In experiments on RhSb3 (Im-3), the formation enthalpy is -135.2 kJ/mol (powder, high-temperature direct synthesis calorimetry). Within revPBE, rhodium triantimonide (Im-3, cubic) is found to have an E_form of -0.38 eV per atom.
Within rVV10, NiLa₃ (Pnma, orthorhombic) is found to have a magnetic moment of 0.00 μ_B/atom.
Ir₂La (Fd-3m, cubic) was studied in rev-vdW-DF2, where its E_form equals -0.74 eV per atom.
In experiments on Ti5Si3 (P63/mcm), the volume is 15.57 Å³/atom (diffraction). Ti5Si3 (P63/mcm) was studied in PBE+D3, where its atomic volume equals 14.8 Å³ per atom.
cesium tetrachlorocuprate (Pnma, orthorhombic) was studied in B3LYP, where its spin moment of copper equals 0.64 μ_B.
In experiments on Fe2Ta (P63/mmc), a = 4.827, c = 7.838 Å (C14, 298 K). Within r2SCAN+rVV10, C14 Fe₂Ta is found to have a unit-cell parameter a of 4.846 Å and a c lattice constant of 7.880 Å.
When MnS (F-43m) is measured, the volume is 21.95 Å³/atom (diffraction). beta-manganese(II) sulfide (F-43m, cubic) was studied in LDA, where its atomic volume equals 14.4 Å³ per atom.
Measurements on ZnSe (F-43m) find a band gap of 2.7 eV (bulk). zinc-blende ZnSe (F-43m, cubic) was studied in HSE06, where its theoretical energy gap equals 2.33 eV.
In experiments on TbN (Fm-3m), the volume is 15.01 Å³/atom (diffraction). TbN (Fm-3m) was studied in PBE, where its atomic volume equals 15.1 Å³ per atom.
When In2HgTe4 (I-42m) is measured, the band gap is 0.9 eV (defect stannite, single crystal, 300 K, direct, E perpendicular to c, electroreflectance). In₂HgTe₄ (I-42m, tetragonal) (on the r2SCAN+rVV10 structure) was studied in HISS, where its theoretical energy gap equals 1.45 eV.
Within optB86b-vdW, inyoite (CaB₃O₃(OH)₅·4H₂O) (remark: it relaxed far from the starting structure) is found to have a theoretical minimum direct energy gap of 5.20 eV.
As measured, KF (Fm-3m) has a formation enthalpy of -134.46 kcal/mol, or -2.9154 eV/atom (rock-salt). B1 potassium fluoride was studied in vdW-DF-cx, where its E_form equals -2.81 eV per atom.